Computed values

PBE+D3(BJ) predicts that monoclinic SnGeGaSb3Te8 (Pm) ([010] axis strained uniaxially by -1.2%) has a first-shell Sn bond distance (max.) of 3.046 angstrom and a mean transverse strain ε_trans of 0.393 %. HSE06 predicts that cadmium(II) telluride has a computed bandgap of 1.36 eV. In the lab, it shows a band gap of 1.44 eV. PBEsol gives CuAlCl4 (P-42c) (+4.5% shear strain between [001] and [110]) a computed bandgap of 2.59 eV. Measurements on unstrained CuAlCl4 (P-42c) find an optical gap of 4.39 eV (powder, diffuse reflectance). mBJ predicts that orthorhombic Sc3InAl2N6 (Amm2) has a harmonic mean of the directional hole effective masses of 0.532 m0. LDA predicts that monoclinic HfWV2S8 (P2/m) has a computed bandgap of 0.00 eV. rev-vdW-DF2 gives Zr2CSn MAX phase (P63/mmc) (-0.8% uniaxial strain along [11-20]) a N(E) within ~0.2 eV of EF of 0.400 states/eV per atom. PBEsol predicts that tetragonal YGaAl2N4 (P-42m) (under uniaxial strain of +1% in the [001] direction, other dimensions fixed) has a mean nearest-neighbor separation of 1.976 angstrom, a shortest center-to-vertex distance in the Ga coordination polyhedron of 2.008 angstrom and a first-shell Ga bond distance (max.) of 2.008 angstrom. PBEsol predicts that hexagonal rhenium(VI) oxide (P6_322) ((0001)-plane biaxial strain: -1.5%) (remark: without LO-TO splitting) has a highest optical phonon frequency at Γ of 931 cm-1. PBEsol predicts that Cd3TeS2 (Cmc21) has a V/N of 27.6 Å^3/atom. PBE gives YNi4P2 (P42/mnm) a maximum spin magnetic moment on a single atom of 0.000 Bohr magnetons. PBEsol predicts that CuAsSe2 (P-4m2) has a V/N of 22.3 Å^3/atom. r²SCAN+D4 gives trigonal AuGaTe2 (P3m1) (remark: doubtful) an average Fermi velocity of 3.479 10⁵ m/s. PET-OMAD-S (machine-learned potential) gives monoclinic Ta5NbN6 (Cm) a V/N of 11.3 Å^3/atom. r²SCAN+D3(BJ) gives β-Ge3N4 (P63/m) an average electron effective mass of 0.23 m0. r²SCAN+rVV10 gives rhombohedral GeIn2STe3 (R3m) a N(E) within ~0.2 eV of EF of 0.206 states/eV per atom. PET-OMAD-S (machine-learned potential) predicts that KLaTi2O6 (Amm2) (+1% biaxial strain in the (001) plane) has a strain energy Es of 2.170 meV atom⁻¹ and an average in-plane stress (σxx + σyy)/2 (tensile > 0) of 3.237 GPa. PBE+U predicts that rhombohedral Sr3ScNiO6 (R-3c) has a cell length a of 9.761 angstrom and a c-axis length of 10.96 angstrom. As measured, it has a = 9.659, c = 10.855 Å (powder XRD). LDA gives Li2MgNb2O7 (I4/mmm) an E_f of -2.81 eV/atom. LDA gives ScGaN2 (P4/mmm) (on the lattice of ScAlN2) a stiffness matrix element C44 of 168.8 GPa. PBEsol predicts that aluminium nitride has a V/N of 10.5 Å^3/atom. In experiments on it, the volume is 10.43 Å³/atom (diffraction). PBEsol predicts that A15 Mo3Ge has a DOS at the Fermi level of 0.407 states/eV per atom. PBE+D3(BJ) predicts that monoclinic SnGe4SiN8 (Pm) ([100] axis strained uniaxially by -2.4%) has a computed minimum direct band gap of 2.026 eV. PBEsol predicts that orthorhombic tridymite (silicon(IV) oxide) (C222_1) has an average electron effective mass of 0.55 m0. Measurements on SiO2 (amorphous) find an electron mass of 0.5 m_e (film, tunnelling effective mass, thermally grown thin oxide, Fowler-Nordheim tunnelling). rSCAN predicts that Pt6TiSi2 (P-6) has a N(E) within ~0.2 eV of EF of 0.212 states/eV per atom. PBEsol gives orthorhombic TaOTe (Pmn2_1) an E_f of -1.25 eV/atom. PBE gives orthorhombic MnCoNi2 (Pmmm) a cell length a of 2.511 angstrom, a lattice parameter b of 3.554 angstrom, a c-axis length of 5.038 angstrom, a density of 8.540 g/cm³, a mean nearest-neighbor separation of 2.479 angstrom and a shortest center-to-vertex distance in the Co coordination polyhedron of 2.498 angstrom. GW (G0W0@PBE) gives hexagonal InGaSSe (P-6m2) (under uniaxial strain of -3% in the [0001] direction, other dimensions fixed) a computed bandgap of 1.16 eV. r2SCAN gives trigonal NiCuIn (P3m1) a N(E) within ~0.2 eV of EF of 0.481 states/eV per atom and an average Fermi velocity of 6.079 10⁵ m/s. PBEsol gives BaMnAu2 (P4/mmm) (-0.5% biaxial strain in the (110) plane) a lattice strain perpendicular to the (110) planes of 0.414 %. PBE predicts that α-sodium tetrahydroaluminate ((001)-plane biaxial strain: -4.5%) has a softest optical mode frequency at q = 0 (negative if unstable) of 102.2 cm-1, a mean electronic dielectric constant ε∞ of 3.320, a mean long-wavelength refractive index of 1.822 and a double refraction (ne − no) of 0.061. PBEsol gives orthorhombic HfZrNb2O8 (Amm2) a V/N of 10.6 Å^3/atom. PBEsol predicts that In (Pm-3m) has a V/N of 27.0 Å^3/atom. In the lab, In (I4/mmm) shows a volume of 26.14 Å³/atom (diffraction).